With r²SCAN, we obtain for the (2 2 -1) facet of monoclinic CdO3Zn2 in Cc (remark: may be polar) a surface energy σ of 1.3 J/m².

With Boltzmann equation in PET-MAD, on a structure that the potential relaxed and DFT didn't, we obtain for rhombohedral AsCuGeTe in R3m (temperature: 300) (remark: without scattering by electrons; metallic, and in good metals electrons carry most of the heat; the lattice part leaves out scattering by electrons, so may be too high) a directionally averaged lattice contribution to the thermal conductivity at 300 K (MLFF + BTE) of 12.82 W/mK, a phonon thermal conductivity in the direction of highest conductivity at 300 K from Boltzmann transport calculations with an ML potential of 13.40 W/mK, a κL along the lowest-κ direction at 300 K (MLIP, BTE) of 11.65 W/mK, a ratio of maximum to minimum directional lattice thermal conductivity at 300 K from the Boltzmann transport equation with a machine learning interatomic potential of 1.15, an orientation-averaged phonon thermal conductivity at 300 K excluding phonon-isotope scattering (BTE with MLIP force constants) of 13.27 W/mK and an aa component of the lattice thermal conductivity tensor at 300 K (phonon Boltzmann equation, ML interatomic potential) of 13.40 W/mK.

Calculations on orthorhombic La2O5Zr in Pnma with HSE yield a calculated minimum direct band gap of 5.62 eV and a calculated E_gap with SO coupling of 5.54 eV.

With r²SCAN, we obtain for tetragonal CdMg2S4Zn in I-42m a lattice thermal conductivity along the a axis at 300 K from the Boltzmann transport equation with r2SCAN of 10.93 W/mK, a κL along b at 300 K (r2SCAN, phonon BTE) of 10.93 W/mK, a r2SCAN BTE lattice thermal conductivity along c at 300 K of 8.15 W/mK, a Λ at κ_cum/κL = 0.5 (r2SCAN phonon BTE, 300 K) of 135.1 nm, an isotope-pure κph at T = 300 K, averaged over directions (BTE, r2SCAN) of 10.29 W/mK and a 4ph scattering rate Γ_4ph normalised by the total rate for heat-carrying modes at 300 K (BTE with r2SCAN force constants) of 10.2 %.

Calculations on InAlSb2 in P-4m2 with r2SCAN+rVV10 yield a total magnetic moment per atom of 0.0 Bohr magnetons per atom.

Calculations on triclinic Fe4Mg3O24V6 in P-1 with r2SCAN+U yield a max. atomic moment of 3.96 μB, a saturation magnetization of 0.00 T and an energetic preference for ferromagnetism over the lowest-lying alternative ordering of -12 meV per magnetic atom.

With r²SCAN, we obtain for ZrSi2O6 in C2/c a lattice thermal conductivity along the most conductive direction at 300 K (BTE, r2SCAN) of 11.96 W/mK.

Calculations on the (0 2 1) facet of orthorhombic CHf3Pd in Cmcm with r²SCAN yield a surface energy σ of 2.2 J/m².

Calculations on orthorhombic Cl4MnNa2 in Pbam with r²SCAN yield a mean atomic volume of 22 Å^3/atom. As measured, it has a volume of 22.66 Å³/atom (diffraction).

Calculations on tetragonal zinc diselenide in P-421m with DD-r2SCANH with spin-orbit coupling yield an offset of the lowest direct gap above the band gap computed with DD-r²SCANH of 0.44 eV.

Calculations on TaAlB in Cmcm with r²SCAN yield a mean atomic volume of 12 Å^3/atom.

Calculations on orthorhombic bismuth indate in Pna21 with HSE yield a total magnetic moment per atom of 0.0 Bohr magnetons per atom.

Calculations on Y3Ga5O12 garnet with r2SCAN0 yield a heat of formation of -2.9 eV per atom.

Calculations on CdBe3Te4 in P-43m with r²SCAN yield a lattice thermal conductivity along the most conductive direction at 300 K (BTE, r2SCAN) of 11.05 W/mK and a r2SCAN gain in phonon thermal conductivity at 300 K with all elements monoisotopic of 5.5 %.

With r²SCAN, we obtain for ScHfRuRh in F-43m a mean atomic volume of 17 Å^3/atom.

Calculations on cubic iridium monosilicide in P213 with r²SCAN yield a mass per unit volume of 13.81 g/cm3, an energy relative to competing phases of 131 meV per atom, a cohesive energy of 6.50 eV per atom and a D(EF) of 0.07 per eV per atom. Measurements on IrSi (Pnma) find a density of 13.065 g/cm³ (X-ray).